Computed values

Task: estimate the DFT (r2SCAN) result for Fe4NiAl8 (space group I4/mmm).
Answer: net moment 0.00 μB per atom

Q: What does r2SCAN+rVV10 give for ilmenite-type TlSbO3?
A: The energy of formation is -1.43 eV per atom.

Q: What does an independent-particle absorption spectrum (r2SCAN+rVV10, shifted to HSE06's gap) give for AgBiSeCl2 (space group Cmcm) (gap: HSE06, wavelength: 589, thickness: 500)?
A: The calculated height of the onset of absorption above the band gap is 0.71 eV, the spread of the onset of absorption between polarisations is 0.30 eV, the absorption coefficient at 589 nm is 0.06 per μm, the limiting solar efficiency of a film 500 nm thick is 9.1 %, the refractive index at 589 nm is 2.84 and the birefringence at 589 nm is 0.292.

Task: estimate the DFT (r2SCAN) result for KRh2Sb2 (space group I4/mmm, tetragonal).
Answer: energy of formation -0.56 eV per atom

Q: What does PBE+U give for MnCrAsO6 (space group P-42_1m, tetragonal)?
A: The volume is 9.9 Å³ per atom.

Q: What does DFT (r2SCAN) give for Li3PO4 (space group I-42m, tetragonal)?
A: The density is 2.51 g/cm³, the energy above competing phases is 19 meV/atom and the cohesive energy is 5.00 eV/atom.
Experiment gives Li3PO4 (orthorhombic) a density of 2.41 g/cm³.

Q: What does r2SCAN+U give for NaCrSi2O6 pyroxene?
A: The density is 3.59 g/cm³ and the energy above competing phases is -37 meV/atom.
Experimentally, it has a density of 3.603 g/cm³ (kosmochlor (pyroxene)).

Task: estimate the DFT-PBE result for PbBeF4 (space group P3_221, trigonal).
Answer: volume 17.3 Å³ per atom
In the lab, PbBeF4 (Pnma) shows a volume of 12.91 Å³/atom (diffraction).

Q: What does DFT (r2SCAN) give for ScTi2Al7 (space group Cmmm, orthorhombic)?
A: The energy of formation is -0.47 eV per atom.

Task: estimate the hybrid DFT (HSE06) result for RbCaBi (space group P4/nmm).
Answer: calculated band gap 1.49 eV

Task: estimate the DFT-PBE result for Sb2O3 (space group Pnma, orthorhombic).
Answer: density 6.19 g/cm³ and cohesive energy 4.02 eV/atom
Measurements on Sb2O3 (phase not stated) find a density of 5.5 g/cm³ (specific gravity, commercial pigment or extender grade) and a cohesive energy of 4.14 eV per atom (heats of formation).

Q: What does DFT (r2SCAN) give for TlInBr2 (space group Pmma)?
A: The volume is 33.5 Å³ per atom.

Q: What does DFT (r2SCAN) give for B4P2O11 (space group C2, monoclinic)?
A: The electronic permittivity by r2SCAN is 1.99.

Task: estimate the DFT (r2SCAN) result for ThOF (space group P4/nmm, tetragonal).
Answer: energy of formation -3.73 eV per atom

Task: estimate the DFT-PBE result for Ba2Sb (space group I4/mmm, tetragonal).
Answer: net moment 0.22 μB per atom

Q: What does DFT (r2SCAN) give for Li4MgF6 (space group C2, monoclinic)?
A: The energy of formation is -3.32 eV per atom.

Q: What does DFT (r2SCAN) give for La3Al (space group I-4)?
A: The energy of formation is -0.18 eV per atom.

Q: What does DFT-PBE give for Zr2BeCdAl2 (space group Cmcm, orthorhombic)?
A: The volume is 17.4 Å³ per atom.

Q: What does r2SCAN+D4 give for AlSi2O5(OH) (space group P1, triclinic) (non-spin-polarized)?
A: The volume is 13.3 Å³ per atom.

Q: What does r2SCAN+rVV10 give for Cs2MnFeCl6 (space group C2/m)?
A: The lead of parallel spins over the best other order is -43 meV per magnetic atom.

Task: estimate the DFT (r2SCAN) result for SrZnSi2N4 (space group P-62c, hexagonal).
Answer: volume 13.3 Å³ per atom

Task: estimate the DFT (r2SCAN) result for K2CuCl4 (space group I4/mmm).
Answer: calculated band gap 1.31 eV

Task: estimate the r2SCAN+U result for Li5Ti3O8 (space group F222, orthorhombic).
Answer: density 3.57 g/cm³ and energy above competing phases 2 meV/atom

Task: estimate the DFT (r2SCAN) result for Sr2MgIrO6 (space group I4/m).
Answer: energy of formation -2.32 eV per atom